Calculated properties

Within DFT-PBE, CoNiSi (F-43m) is found to have a magnetization M of 0.55 Bohr magnetons per atom. Within DFT-PBE, MgSSeZn (P3m1, #156) (ε<sub>biax</sub> = +2.4% in the (0001) plane, all other strains zero) is found to have an average electron effective mass of 0.15 mₑ. Within GFN1-xTB (tight binding), AsGa<sub>2</sub>InP<sub>2</sub> (Imm2, #44) (ε_[100] = +1.2%, uniaxial) is found to have a strain energy of 0.914 meV per atom and a uniaxial normal stress (compression negative) of 1.010 GPa. Within MACE-MPA-0+D3(BJ) (machine-learned potential), Ga<sub>2</sub>In<sub>2</sub>SSe<sub>3</sub> (P3m1, #156) (ε<sub>biax</sub> = -3% in the (0001) plane, all other strains zero) is found to have a strain energy of 16.80 meV per atom and an avg. in-plane stress (+ = tension) of -3.535 GPa. AlInO<sub>3</sub> (Pm-3m, #221) was studied in DFT-r2SCAN, where its density of states within about 0.2 eV of the Fermi energy equals 0.165 states/eV per atom. Within DFT-PBEsol, GaHgRe<sub>2</sub> (P4/mmm, #123) is found to have a volume per atom of 15.7 Å³/atom. K2NiF4-type strontium orthotitanate (+2% equibiaxial strain in (110)) was studied in GW (G0W0 from PBE), where its calculated energy band gap equals 3.72 eV. When unstrained Sr2TiO4 (I4/mmm) is measured, the band gap is 3.52 eV (powder, 295 K, diffuse reflectance). MgZn4O5 (Imm2) (+1.2% uniaxial strain along [010]) was studied in GLLB-SC, where its calculated energy band gap equals 2.86 eV. Measurements on Zn0.8Mg0.2O (alloy, wurtzite, P63mc) find an optical gap of 3.75 eV (film, 300 K, nominal composition, Mg fraction 0.1725 by EDX, Tauc plot of absorption).